Computed values

Compound, Space group, System, Method, Mean atomic volume [A^3/atom], measured
calcium magnesium dioxide, P3_121, -, DFT-r2SCAN, 14, -
Hf4AgZn, P4/mmm, -, DFT (LDA), 19, -
Ta2Zr2GeSi, P4mm, -, DFT-PBEsol, 17, -
ScRh5, Cmmm, -, DFT-PBEsol, 14, -
Li2O, P-3m1, -, rev-vdW-DF2, 11, Li2O (Fm-3m): volume = 8.23 Å³/atom (diffraction)
K2NaRhH6, P-3m1, -, rev-vdW-DF2, 16, -
kesterite-type copper zinc tin sulphide, -, +3.6% (001) biaxial strain, HISS, 20, "unstrained Cu2ZnSnS4 (I-4): volume = 20.02 Å³/atom (293 K, diffraction)"
KNa2Au3SbP, R3m, -, vdW-DF, 27, -
Rb2Li3I5, C2/m, -, PET-MAD-S 1.6 (machine-learned potential), 36, -
AgCuBi, I4mm, -, DFT-HSE06, 20, -
HfRuAl2, F-43m, -, DFT-PBEsol, 15, -
SrPdSn3, I4mm, -, AM05, 26, volume = 25.77 Å³/atom (diffraction)
dehydroxylated pyrophyllite (Al2Si4O11), -, -, SevenNet-0+D3(BJ) (machine-learned potential), 13, volume = 13.06 Å³/atom (diffraction)
dicalcium germanate, Fddd, -, r2SCAN+D3(BJ), 14, "Ca2GeO4 (Pnma): volume = 14.46 Å³/atom (295 K, diffraction)"
Sb2AsP9, P1, -, optB88-vdW, 22, -
InNiSe2, P-6m2, -, SOGGA, 21, -
Pd4Te7Se, P3m1, -, DFT-r2SCAN, 24, -
Zr4Ta4Si3Ge, I4mm, -, DFT-r2SCAN, 18, -
L12 NbIr3, -, -, SCAN, 14, volume = 14.72 Å³/atom (diffraction)
TaNbWMo, I4/mmm, -1.5% (001) biaxial strain, optPBE-vdW, 17, -
Hf2GaSb3, P-4m2, -, DFT-PBEsol, 22, -
LaYAgCu, P4mm, -, DFT-r2SCAN, 24, -
Ti6PdPt, Pm-3, -, EAM (force field), 17, -
Co4As3PSeS3, R3, -, DFT-r2SCAN, 14, -